Calculated properties

Formula; Symmetry; System; Method; Result; expt.
Co3NiCu2; Cm; -1% uniaxial strain along [010]; RPBE; "density of states within about 0.2 eV of the Fermi level 0.987 states/eV per atom; spin polarisation near the Fermi level -67.89 %; largest spin moment on one atom 1.685 μB"; -
Ge11C; P3m1, trigonal; +1.6% biaxial strain in the (0001) plane; optB86b-vdW; density of states within about 0.4 eV of the Fermi level 0.094 states/eV per atom; -
Sc2PbHfO6; Pmn2_1, orthorhombic; -; r²SCAN; electron effective mass 2.89 m_e; -
ZnPb3O4; P4mm, tetragonal; -0.5% uniaxial strain along [100]; PBE+D3(BJ); electron effective mass 0.45 m_e; -
manganese thiophosphate (MnPS3); C2/m, monoclinic; +1.5% uniaxial strain along [010]; PBE0; "theoretical smallest direct gap 3.759 eV; largest spin moment on one atom 4.427 μB"; "unstrained MnPS3 (monoclinic layered, antiferromagnetic, C2/m): ordered moment 4.43 μB (for Mn, neutron powder diffraction); unstrained MnPS3 (C2/m): band gap 3.0 eV"
MgCdSnGeO6; R3, rhombohedral; +1.5% biaxial strain in the (0001) plane; r²SCAN; theoretical band gap 2.14 eV; -
lanthanum hexaboride (LaB6); Pm-3m, cubic; -1.5% biaxial strain in the (001) plane; PBE; density of states within about 0.2 eV of the Fermi level 0.122 states/eV per atom; -
Nb8CN7; P-3m1, trigonal; -; PBE; volume 10.8 Å³/atom; -
Zr3CN2; C2/m; C2/m order with 50% unlike pairs; PBEsol; density of states within about 0.4 eV of the Fermi level 0.272 states/eV per atom; -
CaZnSn2O6; R3; -; PBE; "density 5.636 g/cm³; mean distance to the nearest neighbour 2.087 Å; lattice constant a 5.480 Å; lattice constant c 14.92 Å; mean distance from the Ca site to its 6 nearest neighbours 2.370 Å"; -
RuCoNiSi6; Imm2, orthorhombic; +1% biaxial strain in the (001) plane, other dimensions held; PBE; "density of states within about 0.2 eV of the Fermi level 0.403 states/eV per atom; energy relative to the unstrained cell 3.053 meV/atom; mean in-plane stress, positive in tension 3.449 GPa"; -
B11 TiAg; P4/nmm, tetragonal; +1.6% biaxial strain in the (110) plane; rSCAN; "density of states within about 0.2 eV of the Fermi level 0.401 states/eV per atom; mean Fermi velocity 4.092 10⁵ m/s"; -
HfPtS4; P2/m, monoclinic; -; vdW-DF-cx; volume 19.9 Å³/atom; -
PbGeO2; Cm; on the lattice of SnGeO2; rev-vdW-DF2; "mean distance to the nearest neighbour 2.109 Å; mean distance from the Pb site to its 4 nearest neighbours 2.375 Å"; -
In3AlNSb3; Pmm2; -0.5% biaxial strain in the (001) plane; PBE; "density of states within about 0.2 eV of the Fermi level 0.222 states/eV per atom; energy relative to the unstrained cell 0.313 meV/atom; mean in-plane stress, positive in tension -0.315 GPa"; -
TiVO4; Pnc2, orthorhombic; -3.6% biaxial strain in the (100) plane, other dimensions held; PBEsol; magnetic moment 0.17 μB/atom; -